Simulation summary

Q: What does r2SCAN+rVV10 give for RbKTe2 (space group No. 189)?
A: The volume is 44 A^3/atom.

Q: What does r2SCAN+rVV10 give for Ge2SiH (space group No. 166)?
A: The calculated band gap E_g is 1.1 eV.

Task: estimate the r2SCAN meta-GGA result for RbGeAs (space group No. 186).
Answer: hot-electron energy loss rate due to polar optical phonons 0.120 eV/ps, Fröhlich phonon emission time of a hot electron 69.5 fs, effective mass m* of hot electrons 0.159 m₀, hot-hole energy loss rate via polar optical phonon emission 0.206 eV/ps, hot-hole polar optical phonon emission time 42.2 fs and hot-hole mass 0.417 m₀

Q: What does r2SCAN meta-GGA give for AgFeSe2 (space group No. 115)?
A: The largest site-resolved magnetic moment is 3.47 μB, the saturation magnetic polarisation J_s is 0.00 T and the energetic preference for ferromagnetism over the lowest-lying alternative ordering is -382 meV per magnetic atom.

Q: What does r2SCAN meta-GGA give for AcBO3 (space group No. 160)?
A: The magnetic moment per atom is 0.0 Bohr magnetons per atom.

Task: estimate the a calculation of effective masses (r2SCAN on HSE06's structure, without spin-orbit coupling) result for B4 zinc(II) oxide.
Answer: r²SCAN mean hole effective mass m_h* 1.89 m₀, electron DOS mass 0.20 m₀, effective electron mass m_n* in the direction of lowest mass 0.20 m₀, heaviest principal electron mass 0.20 m₀, energy separation to the next conduction band at the CBM 4.61 eV and DOS effective mass m_d* for holes 2.98 m₀
As measured, it has a hole mass of 0.59 m_e (wurtzite, single value) and an electron mass of 0.29 m_e (wurtzite, polaron mass, cyclotron resonance).

Task: estimate the DFT (PBEsol) result for Sc2Ni2Sn (space group P4/mbm).
Answer: fully quasi-harmonic average linear thermal expansivity at 300 K using the PBEsol functional 13.8 ×10⁻⁶ K⁻¹ and PBEsol percentage of the other modes' thermal expansion cancelled at 300 K by phonons that stiffen on expansion 0.0 %

Q: What does r2SCAN meta-GGA give for CuGe2P2 (space group No. 1)?
A: The formation energy per atom is -0.1 eV/atom.

Q: What does r2SCAN+rVV10, from the optical spectrum give for Li2SrCd2 (space group No. 139)?
A: The ω_p,intra is 5.67 eV.

Task: estimate the isotropic Eliashberg theory in PBEsol result for MgRh6P4 (space group P-6m2).
Answer: isotropic Eliashberg T_c 0.7 K

Q: What does HSE06 hybrid DFT give for HfGeSe (space group No. 129)?
A: The calculated band gap E_g is 0.0 eV.

Task: estimate the r2SCAN meta-GGA result for Li5Pt (space group P6/mmm).
Answer: density ρ 4.24 g cm⁻³, energy above the convex hull of competing phases 22 meV/atom, crystal binding energy relative to isolated atoms 2.55 eV/atom and electronic DOS g(E_F) 0.21 per eV per atom

Task: estimate the r2SCAN meta-GGA result for ThTiO4 (space group No. 141).
Answer: formation energy per atom -3.7 eV/atom

Task: estimate the r2SCAN+rVV10 result for NbSe2Cl2 (space group No. 2).
Answer: volume 24 A^3/atom
As measured, NbSe2Cl2 (P-1) has a volume of 23.68 Å³/atom (diffraction).

Q: What does HSE06+D3 give for wurtzite cadmium sulphide (space group No. 186)?
A: The magnetic moment per atom is 0.0 Bohr magnetons per atom.

Task: estimate the r2SCAN+rVV10 result for SrPd2Bi2 (space group No. 11).
Answer: formation energy per atom -0.6 eV/atom

Task: estimate the r2SCAN+rVV10 result for LiLaTi2O6 (space group No. 146).
Answer: formation energy per atom -3.4 eV/atom

Task: estimate the r2SCAN meta-GGA result for NiGe3P4 (space group No. 121).
Answer: formation energy per atom -0.2 eV/atom

Task: estimate the r2SCAN meta-GGA result for AgSn5Sb3P (space group No. 160).
Answer: mean absorption cross section per unit volume of a small sphere in water at wavelengths from 700 to 1350 nm 2.1 μm² per μm³ and mean absorption cross section per unit volume of a small sphere in water at wavelengths from 400 to 700 nm 6.6 μm² per μm³

Q: What does r2SCAN meta-GGA give for tetragonal tantalum oxyphosphate (remark: without LO-TO splitting)?
A: The highest optical phonon frequency at Γ is 1181 cm-1.

Task: estimate the r2SCAN meta-GGA result for Pd5GaAs (space group No. 123).
Answer: magnetic moment per atom 0.0 Bohr magnetons per atom

Task: estimate the G0W0 with the Bethe-Salpeter equation (from r2SCAN) result for CsAuS (space group Cmcm) (remark: estimated for the indirect exciton, with the direct one at 3.24 eV).
Answer: calculated optical bandgap at the G0W0/BSE level 2.99 eV

Q: What does r2SCAN meta-GGA give for SrAg4Cd (space group No. 187)?
A: The magnetic moment per atom is 0.0 Bohr magnetons per atom.

Q: What does r2SCAN meta-GGA give for K2Na2BaSb2 (space group No. 166)?
A: The magnetic moment per atom is 0.0 Bohr magnetons per atom.